DFT results

compound & symmetry & case & method & remark & result & expt. \\
\hline
NiAl$_5$ & P4/mmm & - & PBEsol & without LO-TO splitting & ω$_{max}$(Γ) 315 cm-1 & - \\
CoAl$_4$ & I4/m & - & PBEsol & - & bulk resistivity at room temperature 15.0 micro-ohm cm & - \\
cubic SrF2 & Fm-3m & -2.4% biaxial strain in the (001) plane & HSE06@PBE & - & calculated energy band gap 9.15 eV & - \\
LiZnP & F-43m & at 3 GPa & HSE06 & - & calculated energy band gap 1.86 eV & LiZnP (F-43m) at ambient pressure: band gap = 2.04 eV (optical measurement at room temperature) \\
lithium hydride (LiH) & Fm-3m & 10 GPa & LDA & - & bulk modulus B 72 GPa & LiH (Fm-3m) at ambient pressure: bulk modulus = 31.5 GPa (single crystal, 298 K, 7Li isotope, adiabatic) \\
Na7LiSe4 & P-43m & - & PBEsol & - & n$_e$ − n$_o$ 0.000 & - \\
chalcopyrite zinc germanium phosphide & I-42d & - & HSE06@PBE & - & calculated lowest direct band-gap energy E$_{dir}$ 2.030 eV & smallest direct gap = 2.34 eV (300 K, reflectance spectra) \\
Mg$_2$SiS$_4$ & Fd-3m & - & PET-OMAD-S+D3(BJ) (machine-learned potential) & - & mean κ$_{lat}$ (T = 300 K) 10.44 W m⁻¹ K⁻¹; lattice thermal conductivity (κ$_{xx}$ + κ$_{yy}$ + κ$_{zz}$)/3 at 300 K with one isotope per element 10.56 W m⁻¹ K⁻¹ & - \\
RuCoSi & F-43m & - & vdW-DF-cx & - & V/N 13.7 A^3/atom & - \\
GaAlBAs$_3$ & P3m1 & +2% biaxial strain parallel to (11-20) & LDA & - & V/N 20.1 A^3/atom & - \\
VAlNAs & P3m1 & - & PW91 & - & net magnetization 0.50 Bohr magnetons per atom & - \\
Pb$_2$SnS$_3$ & I4/mmm & - & PBEsol & without LO-TO splitting & ω$_{max}$(Γ) 200 cm-1 & - \\